DFT results

GGA-PBEsol gives the (110) surface of MnV (Pm-3m) (12.1 Å film) (remark: doubtful) a WF of 4.84 eV. In experiments on RuO2 (P42/mnm), the work function is 5.1 eV. GGA-PBE gives the (100) facet of RuO2 (P4_2/mnm) (6.7-Å-thick slab) a WF of 5.65 eV. GGA-PBEsol gives the (001) facet of FeLiO2 (I4_1/amd) (8.1-Å-thick slab) a WF of 4.28 eV. GGA-PBE gives the (100) facet of Pt2GeSi (Pmn2_1) (7.2-Å-thick slab) a WF of 4.76 eV. GGA-PBE gives the (010) facet of Mo2Ti (P2_1/m) (4.4-Å-thick slab) a WF of 4.01 eV. revPBE gives a two-dimensional crystal of MoNbS4 (Cm) (1L) a WF of 5.93 eV. r²SCAN gives the (100) facet of MoWAl (I4mm) (6.5-Å-thick slab) a WF of 3.91 eV. WC predicts that the (11-20) facet of hexagonal MoP (4.8-Å-thick slab) has a WF of 4.78 eV. revPBE gives neutral Sb on the Te site (site 1 of 4) in a sheet of BiSb3Se2Te4 (20-site supercell) (remark: doubtful) a WF of 5.05 eV. HSE gives the (001) facet of K2NiF4-type VSr2O4 (18.8-Å-thick slab) (remark: doubtful: this k-mesh is coarse for a metal) a WF of 2.20 eV. DFT-LDA predicts that a neutral Ge vacancy in a sheet of GeSb2Te4 (28-site supercell) (remark: doubtful) has a WF of 5.46 eV. PBE+D3(BJ) gives an Al dopant on a Zn site in a sheet of In2ZnS4 (in-plane biaxial strain ε = +1.2%, substitution fraction 1/4) (remark: doubtful) a WF of 3.84 eV. PBEsol+D3 predicts that the (110) surface of Li3Cd (Fm-3m) (4.7 Å film) has a WF of 3.10 eV. rev-vdW-DF2 predicts that a sheet of Fe2PBr (P4mm) (3 layers) (remark: doubtful) has a WF of 4.63 eV. DFT-LDA gives the (11-20) facet of NbHfN2 (P-3m1) (6.0-Å-thick slab) a WF of 4.20 eV. GGA-PBE predicts that the (100) surface of Ru2GeSi (P21) (14.3 Å film) has a WF of 4.67 eV. GGA-PBE gives the (11-20) facet of GaInSc4 (P-6m2) (7.4-Å-thick slab) a WF of 3.80 eV. PW91 gives a (0001) film of VSi2 (about 8 Å thick, with Ta for the outermost V) a WF of 3.88 eV. r²SCAN predicts that the (110) facet of NiS (Fm-3m) (13.2-Å-thick slab) has a WF of 4.99 eV. As measured, PtSi (Pnma) has a work function of 4.97 eV. GGA-PBEsol predicts that the (100) facet of orthorhombic PtSi (Pnma) (11.2-Å-thick slab) has a WF of 5.05 eV. GGA-PBE predicts that the (001) surface of Mn2Ru3 (Immm) (19.9 Å film) (remark: not the ground state) has a WF of 4.30 eV. GGA-PBE predicts that the (110) facet of NiFe2Ru (P4/mmm) (6.3-Å-thick slab) has a WF of 4.85 eV. PW91 gives a slab cut parallel to the (111) plane of Au (approximately 12 Å thick) a WF of 5.22 eV. Measurements on TaSe2 (P63/mmc) find a work function of 5.5 eV (film, 4 layers, in-situ ultraviolet photoemission). rev-vdW-DF2 gives a two-dimensional crystal of 4Hc-TaSe2 (P6_3mc) (3-layer) a WF of 5.58 eV. RPBE gives a slab cut parallel to the (001) plane of MnS (approximately 12 Å thick) (remark: not the ground state) a WF of 3.76 eV. GGA-PBEsol gives the (100) facet of NbAs (I4_1md) (3.4-Å-thick slab) a WF of 4.91 eV. In experiments on In (I4/mmm), the work function is 4.12 eV. GGA-PBEsol gives the (100) facet of body-centered tetragonal In (10.1-Å-thick slab) a WF of 3.83 eV. r²SCAN predicts that the (10-10) facet of breithauptite (NiSb) (P6_3/mmc) (10.3-Å-thick slab) has a WF of 4.61 eV. r²SCAN gives the (100) surface of Pb3STe2 (I4/mmm) (6.7 Å film) a WF of 4.39 eV. DFT-LDA gives the (10-10) facet of CuSe (P6_3/mmc) (13.4-Å-thick slab) a WF of 5.69 eV. DFT-LDA gives the (111) facet of Ga3Ti (Pm-3m) (6.8-Å-thick slab) a WF of 4.51 eV. DFT-LDA predicts that a two-dimensional crystal of ZrHfS3Te (Cm) (2-layer) (remark: doubtful) has a WF of 5.29 eV.